Computed values

formula, symmetry, system, experimental value, functional, calculated band gap [eV]
W4SSe6Te, "Cm, monoclinic", -2.25% (100) biaxial strain, -, optB88-vdW, 1.0
wurtzite MgO, P63mc, +3% biaxial strain in the (11-20) plane, unstrained MgO (Fm-3m): band gap 7.6 eV, GW (G0W0@PBE), 5.6
ordered Ge0.25Si0.75O2, "Immm, orthorhombic", +1.5% (001) biaxial strain, -, HSE06@PBE, 5.5
GeSiO4, C2, +2.4% uniaxial strain along [100], -, PBE, 3.7
TlTiOSe, "Pmm2, orthorhombic", -, -, LDA, 0.0
ordered Al0.25In0.75P, "P-43m, cubic", -, "Al0.25In0.75P (alloy, P63mc): band gap 2.05 eV (nanostructure, 300 K, cathodoluminescence)", HSEsol, 1.8
Cu4TiS4, "I-42m, tetragonal", at p = 20 GPa, -, HSE03, 2.2
YInH6O6, P-6, -, -, LAK, 3.5